DFT results

According to PBE+D3(BJ), MoSSe (No. 186) (biaxial ε∥ = +2.4%, (0001) plane) (remark: without LO-TO splitting) has an ω_max(Γ) of 428 1/cm. Measurements on MoSSe (P3m1) find a highest zone-centre phonon of 442 cm⁻¹ (film, 1 layer, 10 K, Raman). According to DFT-PBEsol, TiTaSi₄ (No. 12) has a lattice constant a of 13.58 Å, a b of 3.525 Å, a c lattice constant of 7.166 Å, a volumetric mass density of 6.603 g/cc, a mean NN distance of 2.492 Å and a conventional unit cell angle β of 90.07 deg. At the SevenNet-0 (machine-learned potential) level, LaZn₅ (No. 191) (biaxial ε∥ = -2.4%, (0001) plane) shows an elastic strain energy of 6.548 meV atom⁻¹ and an average in-plane stress (tensile positive) of -2.438 GPa. According to PET-OMat-S (machine-learned potential), NaCl-type thallous iodide has a volume per atom of 45.1 A^3/atom. Measurements on TlI (Pm-3m) find a volume of 36.99 Å³/atom (diffraction). At the DFT-PBE level, CsSnBrI₂ perovskite (No. 123) shows a computed minimum direct energy gap of 0.330 eV. As measured, CsSnBrI2 (alloy, Pm-3m) has a band gap of 1.41 eV (film, 295 K, diffuse reflectance). At the DFT-PBEsol level, Au₂ZnSiS₄ (No. 121) shows a formation energy from the elements of -0.34 eV per atom. According to PET-OMat-S (machine-learned potential), Zr₄Mo₅Fe₃ (No. 12) (remark: without LO-TO splitting) has an ω_max(Γ) of 303 1/cm. At the DFT-PBEsol level, wurtzite aluminum nitride (No. 186) shows a volume per atom of 10.5 A^3/atom. Experiment gives AlN (P63mc) a volume of 10.43 Å³/atom (diffraction). At the DFT-r2SCAN level, La₄TiCr₂O₁₂ (No. 148) shows a maximum site-projected spin moment of 1.970 Bohr magnetons. At the GFN1-xTB (tight binding) level, ScGa₃O₆ (No. 8) shows a lowest optical phonon frequency at Γ (imaginary shown as negative) of -148.1 1/cm. At the DFT-PBEsol level, MgCdHgSe₃ (No. 156) shows a computed minimum direct energy gap of 0.211 eV. According to DFT-PBEsol, D022 hafnium trialuminide has a volume per atom of 16.9 A^3/atom. According to DFT (LDA), orthorhombic lanthanum tantalate (biaxial ε∥ = +0.5%, (001) plane) has a conduction-band effective mass of 1.12 m_e. At the PET-OMAD-S (machine-learned potential) level, TaNbC (No. 156) shows a volume per atom of 13.7 A^3/atom. According to HSE06@PBE, ZrSi₂O₆ (No. 21) (fixed GeSi₂O₆ cell) has a computed band-gap energy of 6.20 eV. According to EAM (force field), Fe2PtPd (Pmmm) has a lowest optical phonon frequency at Γ (imaginary shown as negative) of 81.79 1/cm.